Computed values

formula, symmetry, system, method, remark, cell volume per atom [Å^3/atom], expt.
Co3Ta, #194, -, vdW-DF-cx, -, 11.7, Co3Ta (Pm-3m): volume 12.36 Å³/atom (diffraction)
GdCsO2, #194, ε_biax = +1.5% in the (0001) plane, MACE-MPA-0+D3(BJ) (machine-learned potential), -, 19.3, -
Al3B5N5As3, #156, -, DFT-PBEsol, -, 10.7, -
HgSn2PbTe4, #10, -, DFT-PBEsol, -, 30.6, -
SiHF3, P63, at 2 GPa, rVV10, -, 12.5, -
TiNa2N2, #164, -, DFT-HSE06, -, 15.0, -
ordered Cd0.4Zn0.6S0.6Se0.4, #160, -, SevenNet-l3i5 (machine-learned potential), -, 24.0, -
bismuth monophosphide, #160, 0.5 GPa, MACE-MPA-0 (machine-learned potential), -, 26.0, -
Nb2WS6, #187, -, GFN1-xTB (tight binding), doubtful: it relaxed to a cell whose proportions differ from the given one's by over 8%, 16.7, -
VHf, #221, parallel spin configuration, OFR2, doubtful, 18.3, -
Ag2MgGeSe4, #5, -, DFT-r2SCAN, -, 25.8, -
InCr6P, #200, -, r²SCAN+rVV10, -, 12.3, -
C2Cl4N3As, #63, -, r²SCAN+D3(BJ), -, 20.0, -
hcp Ar, P63/mmc, at 4 GPa, HSE06+D3, -, 27.2, -
ordered AlAs0.8Sb0.2, #44, ε_biax = +3.6% in the (001) plane, GFN1-xTB (tight binding), -, 22.8, -
dialuminium titanium pentaoxide, #58, -, SevenNet-0+D3(BJ) (machine-learned potential), -, 11.8, -
Al2MnTa, #123, -, HSEsol, doubtful: it relaxed to a cell whose proportions differ from the given one's by over 8%, 15.4, -
CuBa2LiO4, #123, -, MACE-MPA-0 (machine-learned potential), -, 15.9, -
Rh2Y5O12, #12, 4 GPa, MACE-MPA-0 (machine-learned potential), -, 13.1, -
La4HF3Cl8, #44, 1.5 GPa, HSE06+D3, -, 22.7, -
VPb2O4, #139, -, DFT-PBEsol, -, 13.3, -
CCl3F3Ge, #12, uniaxial strain ∥ [100]: +1%, SevenNet-l3i5+D3(BJ) (machine-learned potential), -, 22.2, -
InNi2PdSb, #156, ε_biax = +2% in the (0001) plane, MACE-MPA-0 (machine-learned potential), -, 17.3, -
MnCuZn6, Fm-3m, -, MACE-MPA-0 (machine-learned potential), not the ground state, 13.9, -
C15 Co2Ta, #227, -, PET-OMat-S (machine-learned potential), -, 12.6, volume 12.59 Å³/atom (diffraction)
SnCdCu2S3Se, #1, -, PET-OMAD-S (machine-learned potential), -, 21.4, -
Sr2Ba2Mg2P2BiSb, #8, -, PET-MAD-S 1.6 (machine-learned potential), -, 32.9, -
Ag3PS4, I-42m, -1% biaxial strain in the (001) plane, DFT-r2SCAN, -, 21.5, unstrained Ag3PS4 (Pmn21): volume 21.32 Å³/atom (diffraction)
Zn3Al3Si2TaO14, #150, -, DFT-PBEsol, -, 10.6, -
Au3Ge, #139, -, DFT-r2SCAN, -, 17.7, -
CoGaF6, #148, -, DFT-PBEsol, -, 11.8, -
FeN3O3Br, #186, 1 GPa, r²SCAN+rVV10, -, 16.0, -